Computed values

- CaBi2HfO6 (calcium bismuth hafnium oxide) (R3): HSE06 formation energy -2.2 eV atom⁻¹
- SiTeS (I212121): RPA@r2SCAN formation energy -0.4 eV atom⁻¹
- ordered Mg0.75Zn0.25Te (P-43m): PBEsol+D3(BJ) (remark: doubtful: it includes the strain energy of another functional's geometry) formation energy -0.6 eV atom⁻¹
- Ga1 La1 O1 Te2 (Pca2_1): GAM (remark: doubtful: it includes the strain energy of another functional's geometry) formation energy -1.3 eV atom⁻¹
- ordered Mg0.5Cd0.5Se (R3m): HSE06 (remark: doubtful: it includes the strain energy of another functional's geometry) formation energy -1.1 eV atom⁻¹
- ordered Cs0.5Rb1.5Te0.5Se0.5 (I2_12_12_1): PBEsol+D3(BJ) formation energy -1.0 eV atom⁻¹
- Ti3NbAl2N2 (titanium niobium aluminum nitride) (P3m1): PET-MAD-S 1.6 (machine-learned potential) formation energy -1.2 eV atom⁻¹
- Cu2 S3 Se1 Sn1 Zn1 (Cm): PBEsol formation energy -0.5 eV atom⁻¹
- Cs2GeP2 (Ibam): r2SCAN formation energy -0.5 eV atom⁻¹
- Mg-Ta-Pt compound MgTaPt2 (P4/mmm): r2SCAN formation energy -0.8 eV atom⁻¹
- Sc-Lu-Zr compound ScLu3Zr2 (P-62m): optB88-vdW (remark: doubtful: it includes the strain energy of another functional's geometry) formation energy 0.0 eV atom⁻¹
- SrCa2N2 (strontium calcium nitride) (P-3m1): LDA formation energy -0.9 eV atom⁻¹
- ZrVN2 (P-6): r2SCAN formation energy -1.3 eV atom⁻¹
- CsRbPdH2 (cesium rubidium palladium hydride) (R3m): r2SCAN formation energy -0.3 eV atom⁻¹
- ordered Ca2Ta0.5Nb0.5N3 (C2): SevenNet-l3i5 (machine-learned potential) formation energy -1.2 eV atom⁻¹
- Fe-Ni-Al compound FeNiAl2 (P4/mmm): MACE-MPA-0 (machine-learned potential) formation energy -0.5 eV atom⁻¹ [experiment: AlFe0.5Ni0.5 (alloy, Pm-3m): formation enthalpy -89 kJ/mol (high-temperature direct synthesis calorimetry)]
- Cd1 Hg2 Se1 Te2 (P3m1): r2SCAN formation energy -0.3 eV atom⁻¹
- Sr4GeS5 (I4): TM (remark: doubtful: the cell isn't fully relaxed) formation energy -1.9 eV atom⁻¹
- C40 TaSi2 (P6_422): OFR2 formation energy -0.4 eV atom⁻¹ [experiment: formation enthalpy -28 kcal/mol (C40)]
- ZrAgSi (P-6m2): PET-OMAD-S (machine-learned potential) formation energy -0.4 eV atom⁻¹
- InGa4As2N2Sb (Cm): PBEsol formation energy -0.1 eV atom⁻¹
- Ge2 Pb1 Sn3 (I-4m2): SevenNet-0 (machine-learned potential) formation energy 0.1 eV atom⁻¹
- ordered In0.5Ga0.25Al0.25Sb0.75As0.25 (P1): PBEsol formation energy -0.1 eV atom⁻¹
- In2AlAs3 (indium aluminum arsenide) (Cm): r2SCAN formation energy -0.1 eV atom⁻¹
- Sc-Hf-Ga compound Sc2HfGa5 (I4mm): r2SCAN formation energy -0.6 eV atom⁻¹
- Nb-Ti-Rh compound Nb3TiRh2 (P4mm): r2SCAN+SOC formation energy -0.3 eV atom⁻¹
- Rb2CaThO4 (rubidium calcium thorium oxide) (P2/m): optB88-vdW formation energy -3.0 eV atom⁻¹
- Ru-Mo-Al compound RuMo5Al2 (P-4m2): LDA+SOC (remark: doubtful: it includes the strain energy of another functional's geometry) formation energy -0.2 eV atom⁻¹
- Hf-Zr-In compound HfZrIn (I4mm): PBEsol formation energy -0.2 eV atom⁻¹
- Cd3 Pb1 S3 Te1 (P3m1): LDA (remark: doubtful: it includes the strain energy of another functional's geometry) formation energy -0.4 eV atom⁻¹
- Hg2GeSiAs4 (I-4): optB88-vdW formation energy -0.1 eV atom⁻¹
- Ni-Rh-Al compound NiRh2Al3 (P-3m1): PBEsol formation energy -0.9 eV atom⁻¹